tetragonal Pt1 Zn1 (I4/mmm, no. 139), non-spin-polarized
functional: r2SCAN+rVV10
volume: 16.3 Å^3/atom
lab value: Pt1 Zn1 (P4/mmm): volume 14.40 Å³/atom (diffraction)

hexagonal Au3 Ga2 Na1 (P6/mmm, no. 191)
functional: DFT (PBE)
volume: 20.5 Å^3/atom

delafossite copper tantalum nitride (R-3m, no. 166)
functional: DFT (r2SCAN)
volume: 12.4 Å^3/atom
lab value: volume 12.38 Å³/atom (293 K, diffraction)

Gd2Mg3Tl3 (Fmmm)
functional: DFT (r2SCAN)
volume: 25.1 Å^3/atom

rhombohedral Li3 Rb1 S4 Ti1 (R3m, no. 160)
functional: r2SCANh
volume: 25.4 Å^3/atom

tetragonal Lu1 Np1 O4 (P4/mmm, no. 123)
functional: DFT (r2SCAN)
volume: 12.2 Å^3/atom

tetragonal Au1 Cs2 Cu1 I6 (I4/mmm, no. 139)
functional: DFT (r2SCAN)
volume: 41.4 Å^3/atom

Ni2Se3S (R-3), no spin
functional: r2SCAN+rVV10
volume: 16.5 Å^3/atom

orthorhombic As2 Cs2 Ga1 Na1 (Ibam, no. 72)
functional: HSEsol
volume: 30.6 Å^3/atom

orthorhombic Ce1 Ir3 Si2 (Imma, no. 74)
functional: DFT (r2SCAN)
volume: 16.3 Å^3/atom
lab value: volume 16.33 Å³/atom (diffraction)

cubic KTaF6 (potassium hexafluorotantalate) (Fm-3m, no. 225)
functional: r2SCAN0
volume: 23.3 Å^3/atom

tetragonal Mg1 Si1 Sr1 (P4/nmm, no. 129)
functional: DFT (PBE)
volume: 25.9 Å^3/atom

orthorhombic Ga1 In2 Te4 Tl1 (I222, no. 23)
functional: DFT (r2SCAN)
volume: 32.6 Å^3/atom

orthorhombic Ag2 Cr1 Rb2 S4 (Ibam, no. 72)
functional: r2SCAN+rVV10
volume: 24.2 Å^3/atom

rhombohedral Cl1 Nb1 S1 (R3m, no. 160)
functional: DFT (PBEsol)
volume: 20.1 Å^3/atom

rhombohedral Ge1 Pb1 Te2 (R3m, no. 160)
functional: DFT (PBE)
volume: 31.5 Å^3/atom

tetragonal Ag1 Cl4 Cs2 I2 (I4/mmm, no. 139)
functional: r2SCAN+rVV10
volume: 33.3 Å^3/atom

YInTe2 (R-3m)
functional: r2SCAN+rVV10
volume: 33.3 Å^3/atom

monoclinic Mn4 Nb1 S8 (Cm, no. 8)
functional: DFT (r2SCAN)
volume: 19.8 Å^3/atom

tetragonal Au1 Bi1 Cs2 Sr1 (P4/nmm, no. 129)
functional: DFT (PBE)
volume: 48.3 Å^3/atom

cubic As1 Mn1 V1 (F-43m, no. 216)
functional: DFT (r2SCAN)
volume: 15.6 Å^3/atom
lab value: As1 Mn1 V1 (P4/nmm): volume 14.97 Å³/atom (diffraction)

monoclinic Au2 Hf5 Pd4 Sn6 (Cm, no. 8)
functional: DFT (r2SCAN)
volume: 22.6 Å^3/atom

cubic Ba1 Na2 Sn1 (Fm-3m, no. 225)
functional: DFT (r2SCAN)
volume: 30.7 Å^3/atom

monoclinic Fe3 K8 S8 (C2, no. 5)
functional: DFT (r2SCAN)
volume: 27.6 Å^3/atom